With DFT (PBEsol), we obtain for CaZr4Zn5 [P4/mmm] an elastic constant C33 of 127.9 GPa, an elastic constant C44 of 58.70 GPa, a Poisson's ratio (Voigt–Reuss–Hill average) of 0.303, a speed of sound (longitudinal, polycrystalline) of 4.785 km/s, a transverse wave speed cT in a polycrystalline solid of 2.543 km/s and a Debye temperature derived from elastic moduli of 318.5 K.
With DFT (PBEsol), we obtain for Pd4Pt5 [I4/mmm] an elastic constant C33 of 314.4 GPa, an elastic constant C44 of 86.15 GPa, a Γ-point frequency of the computational cell's topmost phonon branch of 205.9 cm⁻¹, a Poisson's ratio (Voigt–Reuss–Hill average) of 0.378, a speed of sound (longitudinal, polycrystalline) of 4.414 km/s and a transverse wave speed cT in a polycrystalline solid of 1.953 km/s.
Calculations on Al2SiTe [I-42d] with DFT (PBEsol) yield an elastic constant C33 of 86.49 GPa, an elastic constant C44 of 36.67 GPa, a Poisson's ratio (Voigt–Reuss–Hill average) of 0.281, a speed of sound (longitudinal, polycrystalline) of 5.364 km/s, a transverse wave speed cT in a polycrystalline solid of 2.960 km/s and a Debye temperature derived from elastic moduli of 330.6 K.
Calculations on ordered Ta5Ge2.5Si0.5 [I422] with HSE06 hybrid DFT yield an elastic constant C33 of 360.6 GPa, an elastic constant C44 of 129.3 GPa and a Poisson's ratio (Voigt–Reuss–Hill average) of 0.255.
Calculations on Hf2WCr3 [R-3m] with HSE06 hybrid DFT yield an elastic constant C33 of 353.6 GPa, an elastic constant C44 of 71.95 GPa and a Poisson's ratio (Voigt–Reuss–Hill average) of 0.337.
Calculations on SrLa2Cu6 [P6/mmm] with DFT (PBEsol) yield an elastic constant C33 of 71.48 GPa, an elastic constant C44 of 23.07 GPa, a Poisson's ratio (Voigt–Reuss–Hill average) of 0.367, a speed of sound (longitudinal, polycrystalline) of 3.704 km/s, a transverse wave speed cT in a polycrystalline solid of 1.698 km/s and a Debye temperature derived from elastic moduli of 209.2 K.
Calculations on SrZnGe [P-6m2] with DFT (PBEsol) yield an elastic constant C33 of 83.19 GPa, an elastic constant C44 of 28.50 GPa, a Poisson's ratio (Voigt–Reuss–Hill average) of 0.213, a speed of sound (longitudinal, polycrystalline) of 4.372 km/s, a transverse wave speed cT in a polycrystalline solid of 2.640 km/s and a Debye temperature derived from elastic moduli of 301.2 K.
With DFT (PBEsol), we obtain for YCuAs2 [I4/mmm] an elastic constant C33 of 144.5 GPa, an elastic constant C44 of 60.94 GPa, a Poisson's ratio (Voigt–Reuss–Hill average) of 0.249, a speed of sound (longitudinal, polycrystalline) of 5.108 km/s, a transverse wave speed cT in a polycrystalline solid of 2.952 km/s and a Debye temperature derived from elastic moduli of 371.5 K. Experimentally, YCuAs2 (P4/nmm) has a Debye temperature of 265 K (polycrystal, calorimetric, heat-pulse calorimetry).
With DFT (PBEsol), we obtain for Nb5IrRh4 [P4/mmm] an elastic constant C33 of 413.1 GPa, an elastic constant C44 of 122.2 GPa, a Poisson's ratio (Voigt–Reuss–Hill average) of 0.334, a speed of sound (longitudinal, polycrystalline) of 5.701 km/s, a transverse wave speed cT in a polycrystalline solid of 2.844 km/s and a Debye temperature derived from elastic moduli of 382.0 K.
Calculations on Co2CuAl3 [P4/mmm] with DFT (PBEsol) yield an elastic constant C33 of 225.8 GPa, an elastic constant C44 of 135.6 GPa, a Poisson's ratio (Voigt–Reuss–Hill average) of 0.252, a speed of sound (longitudinal, polycrystalline) of 7.009 km/s, a transverse wave speed cT in a polycrystalline solid of 4.037 km/s and a Debye temperature derived from elastic moduli of 586.7 K.
With DFT (PBEsol), we obtain for ordered YAs0.5Sb0.5 [P63/mmc] an elastic constant C33 of 130.3 GPa, an elastic constant C44 of 63.73 GPa, a Poisson's ratio (Voigt–Reuss–Hill average) of 0.252, a speed of sound (longitudinal, polycrystalline) of 4.721 km/s, a transverse wave speed cT in a polycrystalline solid of 2.717 km/s and a Debye temperature derived from elastic moduli of 301.6 K.
With DFT (PBEsol), we obtain for TaNb2Al [P4/mmm] an elastic constant C33 of 273.1 GPa, an elastic constant C44 of 70.92 GPa, a Poisson's ratio (Voigt–Reuss–Hill average) of 0.319, a speed of sound (longitudinal, polycrystalline) of 5.322 km/s, a transverse wave speed cT in a polycrystalline solid of 2.745 km/s and a Debye temperature derived from elastic moduli of 355.4 K.
With DFT (PBEsol), we obtain for TiNbAlN [P-6m2] an elastic constant C33 of 327.6 GPa, an elastic constant C44 of 140.2 GPa, a Poisson's ratio (Voigt–Reuss–Hill average) of 0.232, a speed of sound (longitudinal, polycrystalline) of 7.758 km/s, a transverse wave speed cT in a polycrystalline solid of 4.583 km/s and a Debye temperature derived from elastic moduli of 636.7 K.
Calculations on Ni2AgAl3 [P4/mmm] with DFT (PBEsol) yield an elastic constant C33 of 154.1 GPa, an elastic constant C44 of 85.47 GPa, a Poisson's ratio (Voigt–Reuss–Hill average) of 0.329, a speed of sound (longitudinal, polycrystalline) of 5.807 km/s, a transverse wave speed cT in a polycrystalline solid of 2.931 km/s and a Debye temperature derived from elastic moduli of 414.9 K.
With HSE06 hybrid DFT, we obtain for Sr4Pt2Pd [R-3m] an elastic constant C33 of 59.94 GPa, an elastic constant C44 of 25.65 GPa, a Γ-point frequency of the computational cell's topmost phonon branch of 138.1 cm⁻¹, a Poisson's ratio (Voigt–Reuss–Hill average) of 0.292, a speed of sound (longitudinal, polycrystalline) of 3.111 km/s and a transverse wave speed cT in a polycrystalline solid of 1.685 km/s.
Calculations on LuLaO2 [R-3m] with DFT (PBEsol) yield an elastic constant C33 of 219.2 GPa, an elastic constant C44 of 107.5 GPa, a Poisson's ratio (Voigt–Reuss–Hill average) of 0.213, a speed of sound (longitudinal, polycrystalline) of 5.219 km/s, a transverse wave speed cT in a polycrystalline solid of 3.153 km/s and a Debye temperature derived from elastic moduli of 425.4 K.